First-principles data

| formula | symmetry | system | observed | functional | V/N [Å3/atom] |
|---|---|---|---|---|---|
| NbMoSi4 | Cmme | - | - | PBEsol | 14 |
| Hf3VAlSi3 | Pm | +3.6% uniaxial strain along [010] | - | PBEsol | 16 |
| CFKO3Sr | P-6m2 | - | volume = 16.07 Å³/atom (293 K, diffraction) | PBE | 17 |
| AuLa2Pb3Si3 | Amm2 | at 1 GPa | - | PBEsol | 25 |
| HfO8Si2Zr | Cm | - | - | SevenNet-l3i5 (machine-learned potential) | 12 |
| cubic perovskite NbO3Sr | Pm-3m | at 5 GPa | NbO3Sr (Pnma) at ambient pressure: volume = 13.07 Å³/atom (diffraction) | PET-OMat-S (machine-learned potential) | 13 |
| Si8Ti2WZr | Amm2 | - | - | r2SCAN | 15 |
| In4NSb3 | P-4m2 | - | - | WC | 29 |
| Ir5Sn7 | I4mm | -1.5% biaxial strain in the (001) plane | - | PET-OMAD-S (machine-learned potential) | 19 |
| AuCuNb2Sc2 | Cm | - | - | PBEsol | 18 |
| CuHf5Sn3 | P6_3/mcm | - | - | SevenNet-l3i5 (machine-learned potential) | 21 |
| HfN2W | P-3m1 | - | - | PBE | 11 |
| wurtzite BeTe | - | +0.75% uniaxial strain along [11-20] | - | SCAN | 23 |
| YSc2Ga2N5 | Imm2 | -0.8% uniaxial strain along [001] | - | PET-OMAD-S+D3(BJ) (machine-learned potential) | 11 |
| VW3Ge2Si6 | Cm | -2% biaxial strain in the (100) plane | - | PBEsol | 13 |
| PbZnSeTe | R3m | - | - | LDA | 32 |
| Ag6AsPS6 | R3 | -1.2% uniaxial strain along [0001] | - | PET-OMAD-S (machine-learned potential) | 20 |
| HgS3SeZn3 | P3m1 | - | - | AM05 | 22 |
| FeS4Ta | P-6m2 | +1.5% biaxial strain in the (0001) plane | - | rev-vdW-DF2 | 18 |
| GePd4Si3 | R3 | - | - | PBEsol | 14 |
| AsBGaSb | R3m | - | - | MACE-MPA-0 (machine-learned potential) | 20 |
| SrBaHf2O6 | P4/mmm | - | - | LDA | 14 |
| In3AlSb4 | Cm | +1% biaxial strain in the (010) plane | - | PBEsol | 34 |
| AsIn3P2 | C222 | - | - | PBE | 27 |
| AlInN4Sc2 | R3m | R3m order with 30% unlike pairs | - | PBEsol | 11 |
| NTi | - | at 6 GPa | NTi (Fm-3m) at ambient pressure: volume = 9.49 Å³/atom (diffraction) | GFN1-xTB (tight binding) | 9 |
| CoNiRu2 | P-6m2 | - | - | PBEsol | 12 |
| Hf2O8SiSn | Immm | - | - | SevenNet-l3i5 (machine-learned potential) | 11 |
| Mg4O7Zn3 | R-3m | +1.2% biaxial strain in the (0001) plane | - | PBE | 10 |
| BiO4Ta | Cmmm | started as P2/m | BiO4Ta (Pnna): volume = 13.72 Å³/atom (diffraction) | PBE | 15 |
| RbFeCl3 | P63/mmc | +2% biaxial strain in the (0001) plane | - | PBEsol | 25 |
| Pt | - | - | volume = 15.09 Å³/atom (diffraction) | GFN1-xTB (tight binding) | 17 |